Simulation summary

Crystal, Symmetry, System, Functional, Bulk modulus [GPa], measured
Al₅Ni, P4/mmm, -, SevenNet-l3i5 (machine-learned potential), 105, -
Pb₂SnS₂Se, I4/mmm, -, PET-OMAD-S (machine-learned potential), 53, -
Cu₂LiGe, Fm3̄m, -, PBEsol, 104, -
hcp Sr, P6₃/mmc, -, PET-OMAD-S (machine-learned potential), 12, Sr (Fm-3m): bulk modulus = 12.1 GPa
antifluorite Mg2Sn, Fm-3m, -, PBEsol, 44, "bulk modulus = 41.66 GPa (298 K, adiabatic)"
TiRuAgCu, I-4m2, -, PBEsol, 187, -
MgGeN₂, R3m, -, PET-OMAD-S (machine-learned potential), 137, -
W₂TaMo, P4mm, -, r2SCAN, 278, -
AlB₅N₆, P31m, -, PBEsol, 341, -
Heusler GaNi₂Ti, Fm3̄m, -, PBEsol, 186, -
AlBP2, P3m1, -, PBEsol, 108, -
NbHfCN, P4/mmm, -, PBEsol, 298, -
RhAl₅Sc₂, I4/mmm, -, PBEsol, 110, -
CoCuAl3, P3m1, -, EAM (force field), 90, -
Ag, -, -, PET-OMAD-S (machine-learned potential), 112, bulk modulus = 100.7 GPa (fcc)
ordered Ta₀.₅Nb₀.₅Mo, Fm3̄m, -, r2SCAN, 233, -
AlCuIr, P3m1, -, PBEsol, 196, -
wurtzite MgO, P63mc, -, PBEsol, 112, "MgO (phase not stated): bulk modulus = 160 GPa (single crystal, adiabatic, Birch-Murnaghan fit, shock-wave Hugoniot)"
Na3Sc2InS6, C2/m, -, PBEsol, 54, -
ordered ZnTe₀.₅Se₀.₅, P4̄m2, -, PET-OMAD-S (machine-learned potential), 55, -
Cd₃BaF₈, Pm3̄m, -, LDA, 108, -
ordered Sr₀.₅Ca₀.₅Te, P4/mmm, -, PBEsol, 38, -
HfSe₂, P2₁/c, -, PET-OMAD-S (machine-learned potential), 59, -
NbP, I4₁md, at 3 GPa, PET-OMAD-S (machine-learned potential), 190, NbP (I41md) at ambient pressure: bulk modulus = 207 GPa (synchrotron XRD in a diamond anvil cell)
HfZrV2N4, P4/mmm, -, MACE-MPA-0 (machine-learned potential), 234, -
L12 Cu₃Au, Pm3̄m, at 12 GPa, PBEsol, 235, Cu3Au (Pm-3m) at ambient pressure: bulk modulus = 152 GPa
AlBNAs, R3m, -, PET-OMat-S (machine-learned potential), 143, -
Sn₂CuPd, P3̄m1, -, r2SCAN, 103, -
Nb4CN3, P4/mmm, -, PET-OMAD-S (machine-learned potential), 305, -
Cu₂SnSb, P6̄m2, -, PBEsol, 94, -
RuPd, P4/mmm, -, PBEsol, 273, -
In₂BP₃, I4̄m2, -, PBEsol, 86, -